DFT results

Q: What does PBEsol give for Al substituting for Si in WSi2 (Immm) (under -0.5% of biaxial strain in the (100) plane, 1 in 18)?
A: The lattice constant a is 3.186 Å, the b lattice parameter is 3.223 Å, the length of lattice vector c is 7.775 Å, the avg. dopant–NN distance (10 neighbors) is 2.623 Å and the per-atom volume change ΔV/V0 is 0.280 %.

Q: What does PBE give for a substitutional Sn impurity at the In site in ordered In0.5Al0.5As0.5Sb0.5 (R3m) (on 1 of 7 sublattice sites)?
A: The lattice constant a is 4.404 Å, the avg. dopant–NN distance (4 neighbors) is 2.774 Å and the per-atom volume change ΔV/V0 is 0.806 %.

Task: estimate the PBEsol result for a substitutional Sn impurity at the Sc site in GaScAl2O6 (R3) (on 1 of 4 sublattice sites).
Answer: lattice constant a 5.006 Å, length of lattice vector c 13.26 Å, avg. dopant–NN distance (6 neighbors) 2.221 Å and per-atom volume change ΔV/V0 1.204 %

Task: estimate the r2SCAN result for a substitutional Cd impurity at the Al site (site 2 of 5) in ordered W0.5Mo0.5Al5 (P312) (on 1 of 30 sublattice sites).
Answer: lattice constant a 4.898 Å, length of lattice vector c 8.831 Å, avg. dopant–NN distance (12 neighbors) 2.830 Å and per-atom volume change ΔV/V0 1.323 %

Task: estimate the PBE+D3(BJ) result for ordered In0.5Ga0.5Se (P-3m1).
Answer: lattice constant a 3.894 Å, length of lattice vector c 16.41 Å, mass per unit volume 5.279 g cm⁻³, mean nearest-neighbour (NN) spacing 2.572 Å and mean interlayer distance 8.203 Å

Q: What does PBEsol give for a substitutional Fe impurity at the vanadium site in Ta2V3Mn (R-3m) (on 1 of 12 sublattice sites)?
A: The lattice constant a is 4.942 Å, the length of lattice vector c is 11.90 Å, the avg. dopant–NN distance (6 neighbors) is 2.440 Å and the per-atom volume change ΔV/V0 is -1.095 %.

Q: What does PBE give for a (001) film of FeSb2 (about 8 Å thick)?
A: The lattice constant a is 5.757 Å, the b lattice parameter is 6.512 Å, the mean nearest-neighbour (NN) spacing is 2.523 Å and the vertical height h between the lowest and highest atoms is 6.511 Å.

Task: estimate the PBEsol result for ordered Ga0.25Al0.75 (Cmmm).
Answer: lattice constant a 5.672 Å, b lattice parameter 8.118 Å, length of lattice vector c 2.846 Å, mass per unit volume 3.818 g cm⁻³, mean nearest-neighbour (NN) spacing 2.836 Å and average distance between Ga and its 12 nearest neighbours 2.851 Å

Task: estimate the PBEsol result for a substitutional Sr impurity at the La site (site 2 of 2) in LiLa4AuO8 (Cmmm) (on 1 of 8 sublattice sites).
Answer: lattice constant a 5.705 Å, b lattice parameter 12.44 Å, length of lattice vector c 5.707 Å, avg. dopant–NN distance (4 neighbors) 2.464 Å and per-atom volume change ΔV/V0 0.658 %

Q: What does r2SCAN give for 2H-Si0.5Ge0.5?
A: The lattice constant a is 3.904 Å and the length of lattice vector c is 6.455 Å.

Q: What does PBE give for a sheet of SnGeS2Se2?
A: The lattice constant a is 3.664 Å, the b lattice parameter is 12.67 Å, the mean nearest-neighbour (NN) spacing is 2.538 Å, the vertical height h between the lowest and highest atoms is 3.205 Å and the average distance between Se and its 3 nearest neighbours is 2.634 Å.

Q: What does r2SCAN give for ordered Ge1.5Si1.5N4 (C2)?
A: The lattice constant a is 9.355 Å, the b lattice parameter is 6.632 Å and the length of lattice vector c is 6.572 Å.

Q: What does PBE give for Ca3BN3 (P4/mmm)?
A: The lattice constant a is 3.571 Å and the length of lattice vector c is 8.169 Å.
In the lab, Ca3BN3 (P4/mmm) shows a = 3.549, c = 8.214 Å (diffraction).

Task: estimate the r2SCAN result for I substituting for Te in a sheet of BiSbSe2Te (1 in 7).
Answer: lattice constant a 4.233 Å, vertical height h between the lowest and highest atoms 7.278 Å, avg. dopant–NN distance (6 neighbors) 3.396 Å and per-atom area change ΔA/A0 2.203 %

Q: What does PBE+D3(BJ) give for P substituting for S (next to 3 W) in WVS4 (P-6m2) (25% P)?
A: The lattice constant a is 3.161 Å, the length of lattice vector c is 11.54 Å, the avg. dopant–NN distance (3 neighbors) is 2.422 Å and the per-atom volume change ΔV/V0 is -1.713 %.

Q: What does LDA give for a substitutional vanadium impurity at the Hf site (4-fold site) in Hf2IrAgSn2 (R3m) (on 1 of 8 sublattice sites)?
A: The lattice constant a is 4.440 Å, the length of lattice vector c is 21.68 Å, the avg. dopant–NN distance (4 neighbors) is 2.657 Å and the per-atom volume change ΔV/V0 is -0.892 %.

Q: What does PBE give for a substitutional Rb impurity at the K site in KCaCO3F (P-6m2) (on 1 of 4 sublattice sites)?
A: The lattice constant a is 5.175 Å, the length of lattice vector c is 4.530 Å, the avg. dopant–NN distance (9 neighbors) is 2.923 Å and the per-atom volume change ΔV/V0 is 1.169 %.

Q: What does LDA give for InAlO3 (R32)?
A: The lattice constant a is 5.152 Å and the length of lattice vector c is 13.48 Å.

Task: estimate the PBEsol result for MgAgAs-type LuAuSn.
Answer: lattice constant a 6.558 Å, mass per unit volume 11.56 g cm⁻³, mean nearest-neighbour (NN) spacing 2.840 Å and minimum interatomic distance 2.840 Å
Experiment gives it a = 6.563 Å (MgAgAs type, X-ray powder diffraction).

Q: What does PBE+D3(BJ) give for ordered InSe0.5S0.5 (R3m)?
A: The lattice constant a is 3.960 Å and the length of lattice vector c is 24.51 Å.

Q: What does PBE give for Fe2Co3 (I4/mmm)?
A: The lattice constant a is 2.832 Å and the length of lattice vector c is 14.17 Å.

Q: What does PBEsol give for GeSi3 (P3m1)?
A: The lattice constant a is 3.862 Å, the length of lattice vector c is 6.381 Å, the mass per unit volume is 3.160 g cm⁻³, the mean nearest-neighbour (NN) spacing is 2.366 Å and the average distance between Ge and its 4 nearest neighbours is 2.388 Å.

Q: What does PBE+D3(BJ) give for LaGaTe3 (P3m1)?
A: The lattice constant a is 4.404 Å, the length of lattice vector c is 10.26 Å, the mass per unit volume is 5.697 g cm⁻³, the mean nearest-neighbour (NN) spacing is 2.840 Å and the average distance between Ga and its 4 nearest neighbours is 2.725 Å.
In the lab, LaGaTe3 (hexagonal) shows a density of 6.41 g/cm³ (X-ray density).

Q: What does PBE give for a substitutional Ge impurity at the As site (site 1 of 4) in Ga2NAs (P3m1) (8.33% Ge doping)?
A: The lattice constant a is 3.629 Å, the length of lattice vector c is 24.27 Å, the avg. dopant–NN distance (4 neighbors) is 2.374 Å and the per-atom volume change ΔV/V0 is -0.348 %.